Computed values

formula & symmetry & system & functional & calculated electronic band gap [eV] & measured \\
\hline
ZrZn$_{3}$(0001) slab & P6$_{3}$/mmc & film thickness 10.8 Å & DFT-HSE06 & 0.00 & - \\
Hg$_{2}$Zn$_{2}$STe$_{3}$(010) slab & Cm & film thickness 4.3 Å & HSE12 & 3.14 & - \\
Mg$_{4}$Sc$_{5}$Al & P4/mmm & - & DFT-r2SCAN & 0.00 & - \\
La$_{6}$CSb$_{2}$ & - & (111) surface slab, about 12 Å thick, orientation given in the ordered crystal's axes, with yttrium in place of the outermost lanthanum & DFT-HSE06 & 0.00 & - \\
ThCs$_{2}$H$_{2}$S$_{4}$ & P-1, #2 & (110) slab, 13.1 Å thick & optPBE-vdW & 2.60 & - \\
BaPd$_{2}$SnSb(010) slab & P2$_{1}$/m & film thickness 9.3 Å & WC & 0.00 & - \\
Be$_{4}$Si$_{4}$SbNAs$_{6}$ & P1 & - & PBEsol0 & 1.23 & - \\
HfZr$_{2}$TiS$_{8}$ & P2 & atomically thin sheet, layer number N = 1 & rev-vdW-DF2 & 0.72 & - \\
MgAl2O4 spinel & Fd-3m & - & GW (G₀W₀@r2SCAN) & 8.45 & - \\
Mg$_{2}$Cr$_{2}$O$_{7}$(110) slab & C2/m & film thickness 9.9 Å & HSEsol & 1.78 & - \\
Ta2AuAl & P4mm & (110) surface, 6.0 Å film & HSEsol & 0.00 & - \\
Ag2AlTe3 & Cc & - & DFT (LDA) & 0.00 & - \\
Mg4NbPd5 & P4/mmm & - & DFT-PBEsol & 0.00 & - \\
CaMg3 & P63/mmc & - & r2SCAN+D4 & 0.00 & - \\
Ir4SiGe & Pmn21 & - & r2SCAN+SOC & 0.00 & - \\
Zr$_{3}$NiCu$_{2}$Al$_{3}$ & P$\bar{6}$2m & - & DFT-HSE06 & 0.00 & - \\
Ni2Cu2Al2In & Amm2 & - & DFT-r2SCAN & 0.00 & - \\
chalcopyrite silver indium diselenide & I$\bar{4}$2d & - & MN15 & 2.13 & band gap = 1.2 eV (chalcopyrite, direct) \\
TiTaMn & I4mm & (110) surface, 10.7 Å film & DFT (LDA) & 0.00 & - \\
MoPt$_{3}$Ni$_{3}$(0001) slab & P6$_{3}$/m & film thickness 6.4 Å & DFT-PBEsol & 0.00 & - \\
Sc$_{3}$As$_{2}$S(010) slab & Immm & film thickness 10.7 Å & r2SCAN+rVV10 & 0.00 & - \\
SnGeTe$_{3}$ & P$\bar{3}$1m & - & DFT-r2SCAN & 0.00 & - \\
MgZrSn(100) slab & P4/nmm & film thickness 10.2 Å & DFT-HSE06 & 0.00 & - \\
ordered MoS$_{0.5}$Se$_{0.5}$Te & #12 & two-dimensional crystal, 2 monolayers & HSE06+D3 & 1.08 & - \\
TiCoPtGa & I-4m2 & (100) surface, 7.7 Å film & DFT (LDA) & 0.00 & - \\
beta-beryllium nitride & - & - & DFT-PBEsol & 3.25 & Be3N2 (Ia-3): band gap = 3.8 eV (film, ellipsometry) \\
LuAgTe$_{2}$ & P$\bar{4}$2$_{1}$m & - & HSEsol & 1.39 & - \\
ZrAg$_{2}$In(110) slab & P4mm & film thickness 6.8 Å & DFT-PBEsol & 0.00 & - \\
BaLa$_{2}$O$_{2}$(101) slab & I4/mmm & film thickness 4.1 Å & DFT-PBEsol & 0.00 & - \\
SrCa5Se6 & P-62m & - & v2-sregTM & 1.75 & - \\
LaAg2Sn2 & I4/mmm & (100) surface, 9.0 Å film & HSE12 & 0.00 & - \\
TaWMo$_{2}$(110) slab & P4/mmm & film thickness 4.5 Å & DFT-HSE06 & 0.00 & - \\